r2SCAN+rVV10 gives cotunnite-type barium dihydride a volume of 18.1 Å³ per atom. Measurements on it find a volume of 18.54 Å³/atom (diffraction). HSE predicts that NiTa2Se2S3 (#63) has a calculated band gap of 0.29 eV. r2SCAN+rVV10 gives caesium hydride (#227) a net moment of 0.00 μB per atom. r2SCAN+U gives Fe3Ga3O8 (#12) a net moment of 0.00 μB per atom. r²SCAN gives NaSrN (P-62m) a net moment of 0.00 μB per atom. r2SCAN+rVV10 predicts that KC8Br (Cmmm) has a density of 2.47 g/cm³, an energy above competing phases of 46 meV/atom, a cohesive energy of 6.76 eV/atom and a states at Fermi level of 0.00 per eV per atom. r2SCAN+U+rVV10 predicts that LuFe2O4 (#166) has an energy of formation of -2.39 eV per atom. the Bethe-Salpeter equation (on r2SCAN's bands) gives beryllium sulphate (#152) (gap: HSE06) a binding energy of the lowest singlet exciton by the Bethe-Salpeter equation of 1.717 eV, a height of the first bright exciton above the lowest singlet of 398 meV, a total oscillator strength of the first bright exciton of 0.14 per nm³, a best-polarised oscillator strength of the first bright exciton of 0.2 per nm³ and a height of the lowest singlet exciton above the lowest triplet of 628.3 meV. r²SCAN predicts that TlPd3Se5 (#157) has an energy of formation of -0.33 eV per atom. GGA-PBE predicts that Li2LaReN4 (#121) has an energy of formation of -0.81 eV per atom. r²SCAN gives MnFeO3 (Cm) a net moment of 0.07 μB per atom. HSE gives NaCuC2O4 (#2) a net moment of 0.00 μB per atom. HSE predicts that iron(IV) fluoride (#109) has a calculated least direct gap of 3.75 eV and a density of 3.41 g/cm³. HSE gives 15R-Al4SiO2N4 a calculated least direct gap of 3.71 eV. r²SCAN predicts that BiMg2AlO6 (C2) has a volume of 11.7 Å³ per atom. r²SCAN gives CsLi2W3O9 (P6/mmm) (remark: the magnetic order is undecided) a net moment of 0.00 μB per atom.